Simulation summary

| Crystal | Space group | System | lab value | Method | Result |
|---|---|---|---|---|---|
| AlSiTe3 | P-31m | - | - | r²SCAN+rVV10 | net moment 0.00 μB per atom |
| monoclinic InO9Ta3 | #15 | - | - | DD-r²SCANH with spin-orbit coupling | calculated band gap 7.60 eV |
| hexagonal Ca4Cu3P5Zn2 | #194 | - | - | r²SCAN+rVV10 | bulk modulus 81 GPa |
| K2PdC2 | P-3m1 | - | smallest direct gap = 2.55 eV (powder, diffuse reflectance), optical gap = 2.55 eV (at the absorption edge's inflection point, at an unstated temperature, by diffuse reflectance, on a powder) | HSE | calculated least direct gap 2.31 eV; calculated band gap with spin-orbit coupling 2.20 eV |
| Sr8Ta15PO48 | P1 | - | - | HSEsol | volume 12.6 Å³ per atom |
| Ca2NiPtP2 | Pmc21 | - | - | r²SCANh | calculated band gap 0.19 eV |
| monoclinic IrLaO4 | #14 | - | - | r²SCAN | density 8.24 g/cm³; energy above competing phases 37 meV/atom; cohesive energy 5.79 eV/atom; states at Fermi level 0.25 per eV per atom |
| tetragonal BaO12Sr3Ti4 | #107 | - | Ba0.25Sr0.75TiO3 (alloy, Pm-3m): band gap = 3.4 eV (film, UV-vis spectrophotometry) | G0W0 with the Bethe-Salpeter equation (from r²SCAN) | calculated optical gap by G0W0 and the Bethe-Salpeter equation 3.25 eV; calculated binding energy of the exciton that the optical gap counts 0.43 eV |
| cubic HgS4Zn3 | #215 | - | - | r²SCAN+rVV10 | bulk modulus 76 GPa |
| tetragonal NiTe | #129 | - | NiTe (NiAs type, P63/mmc): density = 8.08 g/cm³ (powder, pycnometry); NiTe (P63/mmc): cohesive energy = 660 kJ/mol (heats of formation) | r²SCAN+rVV10 | density 7.42 g/cm³; energy above competing phases 36 meV/atom; cohesive energy 3.85 eV/atom; states at Fermi level 0.57 per eV per atom |
| tetragonal Ga24Nb7Pb | #123 | - | - | r²SCAN | bulk modulus 120 GPa |
| orthorhombic CuNTi2 | #63 | (0 0 1) slab | - | r²SCAN | surface energy 1.93 J/m² |
| rhombohedral GePb4S4Te | #166 | - | - | r²SCAN+rVV10 | bulk modulus 58 GPa |
| rhombohedral PSe2Zr2 | #166 | - | - | r²SCAN+rVV10 | net moment 0.00 μB per atom |
| monoclinic AgCd2GaS2Te2 | #8 | - | - | r²SCAN+rVV10 | net moment 0.00 μB per atom |
| tetragonal AgInTe4Zn2 | #121 | - | - | an optimally tuned hybrid with spin-orbit coupling | calculated band gap 1.54 eV |